cubic cesium calcium lead bromide (Cs2CaPbBr6) (space group Fm-3m, No. 225) was studied in B3LYP, where its calculated band gap equals 4.99 eV.

Within HSE06, monoclinic barium gadolinium selenide (BaGd2Se3) (space group C2/m, No. 12) (+1.6% biaxial strain in the (100) plane, other dimensions held) is found to have a net magnetization of 0.00 μ_B/atom.

hexagonal barium iron oxide (BaFe4O7) (space group P6_3/m, No. 176) (+2.25% uniaxial strain along [1-100], other dimensions held) was studied in MACE-MPA-0 (machine-learned potential) (remark: not the ground state), where its total energy per atom referenced to zero strain equals 3.957 meV per atom and its axial stress under uniaxial loading (tensile positive) equals 3.983 GPa.

orthorhombic ordered MgSn0.5Si0.5N2 (space group Ama2, No. 40) was studied in PBEsol+D3(BJ) (remark: doubtful: it includes the strain energy of another functional's geometry), where its ΔH_f equals -0.98 eV atom⁻¹.

Within HSE06, Zr3Nb3Ir2 (space group Pmm2) is found to have a ΔH_f of -0.50 eV atom⁻¹.

Mg3N2 (space group P63/mmc) was studied in HSE06, where its calculated direct band gap equals 2.478 eV. Measurements on Mg3N2 (anti-bixbyite, Ia-3) find a band gap of 2.8 eV.

Within MACE-MPA-0 (machine-learned potential), rhombohedral Ta3PtS4Te4 (space group R3m, No. 160) is found to have a shear modulus (VRH average) of 15.55 GPa, a Hill Young's modulus E_H of 42.14 GPa, a C11 of 68.76 GPa, a C12 of 38.61 GPa, a C13 of 36.32 GPa and a C33 of 76.83 GPa.

monoclinic yttrium scandium nitride (YScN2) (space group C2, No. 5) was studied in r2SCAN, where its d_min(Y–first shell) equals 2.348 angstrom and its d_max from Y to its first coordination shell equals 2.425 angstrom.

tetragonal AgAlSiTe4 (space group I-4, No. 82) was studied in LDA (remark: doubtful), where its reciprocal of the direction-averaged inverse hole effective mass equals 0.288 m_e.

tetragonal In7AsSb6 (space group I-4m2, No. 119) was studied in HSE06 (remark: doubtful: the gap is so narrow that the bands may be inverted), where its m_e* equals 0.01 m_e.

monoclinic RbScI4O12 (space group C2, No. 5) was studied in M06-HF, where its calculated direct band gap equals 11.32 eV.

A15 W (+1% uniaxial strain along [111]) was studied in r2SCAN, where its mean atomic volume equals 16.2 A^3/atom. Experimentally, unstrained W (Pm-3n) has a volume of 16.42 Å³/atom (diffraction).